First-principles data

PET-MAD-S 1.6 (machine-learned potential) run on WTiSi2 [Pm], +0.8% uniaxial strain along [100] (remark: doubtful: it relaxed to a cell whose proportions differ from the given one's by over 8%) finished: mean atomic volume = 14.4 Å^3/atom
PBEsol run on monoclinic AgIn [No. 6], +1.6% biaxial strain in the (001) plane, other dimensions held (remark: doubtful: this method may have relaxed the cell to another structure than the given one) finished: near-Fermi-level density of states (DOS, window half-width ≈ 0.2 eV) = 0.313 states/eV per atom
PBEsol run on cubic iron chromite [No. 227], +1% uniaxial strain along [110] finished: crystal density = 5.240 g/cm3, average nearest-neighbor distance = 1.958 angstrom, distance from oxygen to the closest atom in its first coordination shell = 1.948 angstrom, d_max from O to its first coordination shell = 1.987 angstrom, avg. transverse strain εT = -0.332 %; vs experimental value: unstrained FeCr2O4 (cubic, Fd-3m): density = 5 g/cm³ (298 K)
PET-OMat-S (machine-learned potential) run on trigonal InGaSb2 [No. 156] finished: B0 = 39 GPa
r2SCAN run on hexagonal Nb3S4 [No. 176] finished: elastic constant C33 = 195.0 GPa, elastic constant C44 = 69.39 GPa, polycrystalline Poisson's ratio ν (Hill average) = 0.255, longitudinal sound velocity vl (polycrystalline) = 5.794 km s⁻¹, transverse acoustic velocity vT in polycrystalline form = 3.324 km s⁻¹, Debye temperature from elastic wave velocities = 408.2 K
PBEsol0 run on cubic zinc selenide, +1% biaxial strain in the (001) plane finished: computed smallest valence-to-conduction band gap at the same k-point = 2.426 eV; vs experimental value: unstrained ZnSe (F-43m): band gap = 2.6 eV (300 K)
PBEsol run on hexagonal KCo2In9 [No. 191], +1.5% biaxial strain in the (10-10) plane finished: near-Fermi-level density of states (DOS, window half-width ≈ 0.4 eV) = 0.343 states/eV per atom, E_strained − E_unstrained = 2.686 meV/atom, ⟨σ∥⟩ (tension positive) = 1.438 GPa
r2SCAN run on Pb2ScTaO6 [P4/mmm] finished: mean atomic volume = 13.5 Å^3/atom
LDA run on hexagonal VReS2Te2 [No. 187], +2% biaxial strain in the (0001) plane finished: computed band gap Eg = 0.00 eV
PBE+D3(BJ) run on monoclinic SnGeSe4 [No. 10], -1.5% biaxial strain in the (100) plane (remark: doubtful) finished: near-Fermi-level density of states (DOS, window half-width ≈ 0.2 eV) = 0.141 states/eV per atom, E_strained − E_unstrained = 4.054 meV/atom
PBEsol run on ScInN2 [R-3m], at 6 GPa finished: computed smallest valence-to-conduction band gap at the same k-point = 2.790 eV
HSE06@PBE run on rhombohedral InAl3O6 [No. 155], +2% biaxial strain in the (0001) plane finished: computed band gap Eg = 5.14 eV
PBE+D3(BJ) run on In2Ga2SSe3 [P3m1], -3% uniaxial strain along [11-20], other dimensions held finished: E_strained − E_unstrained = 5.939 meV/atom, σ_uniaxial (tensile > 0) = -2.516 GPa
rev-vdW-DF2 run on trigonal SnBi2Sb2Te7 [No. 156], +1.6% biaxial strain in the (0001) plane (remark: doubtful: the gap is so narrow that the bands may be crossed or inverted) finished: computed band gap Eg = 0.10 eV
PBEsol run on orthorhombic Ga3NPAs [No. 44] (remark: without LO-TO splitting) finished: highest optical phonon frequency at Γ = 457 1/cm
LDA run on Hf5NbCN5 [P3m1], at 4 GPa finished: near-Fermi-level density of states (DOS, window half-width ≈ 0.4 eV) = 0.296 states/eV per atom
PBEsol run on monoclinic LiCaHGeO4 [No. 4], on the lattice of LiCaHSiO4 finished: electron band mass = 0.48 mₑ
optB86b-vdW run on trigonal AlGaN2 [No. 156], -0.5% uniaxial strain along [1-100] finished: electron band mass = 0.24 mₑ
PBEsol+D3+SOC run on tetragonal SbSe3 [No. 123], +3.6% shear strain between [001] and [100] (remark: doubtful) finished: mean carrier speed at the Fermi energy = 10.35 10⁵ m/s
LDA run on monoclinic NbS2Cl2 [No. 12], -1.6% uniaxial strain along [100] finished: computed smallest valence-to-conduction band gap at the same k-point = 1.024 eV
LDA run on R8 Si [R-3], +2% biaxial strain in the (0001) plane finished: mean atomic volume = 18.1 Å^3/atom; vs experimental value: unstrained Si (Fd-3m): volume = 20.02 Å³/atom (diffraction)
r2SCAN run on Fe2Pt3Pd3 [P4mm], on the lattice of Fe2Pt3Ni3 finished: magnetic moment per atom = 1.07 μB per atom
rev-vdW-DF2 run on orthorhombic SnGeSe2 [No. 26], +1% biaxial strain in the (001) plane, other dimensions held finished: average nearest-neighbor distance = 2.641 angstrom, distance from tin to the closest atom in its first coordination shell = 2.809 angstrom, d_max from Sn to its first coordination shell = 2.832 angstrom
PBE run on cubic double perovskite Sr2GaSbO6 (remark: doubtful) finished: hole effective mass (harmonic mean over directions) = 0.983 mₑ
r2SCAN+D3(BJ) run on hexagonal mercury sulfide [No. 186], started as P63mc (form 1) finished: computed band gap Eg = 0.00 eV; vs experimental value: HgS (phase not stated): band gap = 2.0 eV (pigment vermilion)
PBE+U run on cubic YCr4Ni3O12 [No. 204] finished: mean atomic volume = 10.1 Å^3/atom
PBEsol run on monoclinic IrCo5 [No. 12], +1.5% uniaxial strain along [100], other dimensions held finished: magnetic moment per atom = 1.37 μB per atom
PW91 run on rhombohedral GaBP2 [No. 160] finished: lowest zone-center optical phonon frequency (negative if imaginary) = 72.78 1/cm
r2SCAN run on tetragonal LaZnSbS [No. 129], -1.5% biaxial strain in the (100) plane finished: near-Fermi-level density of states (DOS, window half-width ≈ 0.2 eV) = 0.096 states/eV per atom, E_strained − E_unstrained = 1.733 meV/atom, ⟨σ∥⟩ (tension positive) = -0.708 GPa
LDA run on PtTe2 [P-3m1], on the lattice of VTe2 (remark: doubtful) finished: mean carrier speed at the Fermi energy = 6.102 10⁵ m/s
HSEsol run on orthorhombic copper(II) fluoride [No. 61], +1% uniaxial strain along [100], other dimensions held finished: magnetic moment per atom = 0.00 μB per atom
HSE06@PBE run on rhombohedral Al2PAs [No. 160], +2.25% biaxial strain in the (11-20) plane, other dimensions held finished: computed smallest valence-to-conduction band gap at the same k-point = 2.689 eV